Calculated properties

Compound & Space group & System & Theory & Remark & Result & lab value \\
\hline
K3SbSe4 & R3c & - & r2SCAN & - & lattice constant a 11.61 Å; lattice constant c 13.45 Å; density 3.519 g/cm³; mean distance to the nearest neighbour 2.792 Å; mean distance from Sb to its 4 nearest neighbours 2.501 Å & a = 11.375, c = 13.596 Å (diffraction) \\
hexagonal WO3 & P6/mmm & (11-20)-oriented surface, 12.3 Å thick film & PBE & doubtful: it includes the strain energy of another functional's geometry & surface energy 1.25 J/m² & - \\
ReSTe & I-4m2 & - & PBEsol & - & lattice constant a 7.093 Å; lattice constant c 10.03 Å & - \\
Ti5NbHf2Si8 & Pmm2 & Y at the Hf position (YHf) (site 1 of 2), 1/4 substitution & LDA & doubtful: it includes the strain energy of another functional's geometry & substitution energy 0.12 eV & - \\
ZrHf2CN2 & P3m1 & neutral Hf-on-Zr antisite defect (HfZr), 24-atom host supercell, chemical potentials taken from the elemental phases & r2SCAN+SOC & doubtful: it includes the strain energy of another functional's geometry & formation energy 0.03 eV & - \\
InGaCu2O4 & P-3m1 & neutral Ga-on-Cu antisite defect (GaCu), 32-atom host supercell, chemical potentials taken from the elemental phases & PBEsol & - & formation energy -0.14 eV & - \\
AlN & - & - & HSE06@PBE & - & calculated band gap 5.54 eV & band gap 6.3 eV (wurtzite, 298 K) \\
SnHf3Se2S6 & C2/m & 2D sheet, 2 layers thick & PBE+D3(BJ) & - & cleavage energy 0.39 J/m² & - \\
TiSiC2 & R3m & - & PW91 & doubtful: it includes the strain energy of another functional's geometry & formation energy -0.13 eV per atom & - \\
Al2TeSe & - & 2D sheet & HSE06 & doubtful & ionization energy 6.01 eV & - \\
α-quartz SiO2 & P3221 & (0001)-oriented surface, 9.1 Å thick film & PBEsol & - & electron affinity 4.69 eV & SiO2 (phase not stated): electron affinity 0.9 eV \\
Ge3Si2C & P3m1 & neutral C-on-Si antisite (site 1 of 2), 24-atom cell & PBE & - & density of states within about 0.4 eV of the Fermi level 0.126 states/eV per atom & - \\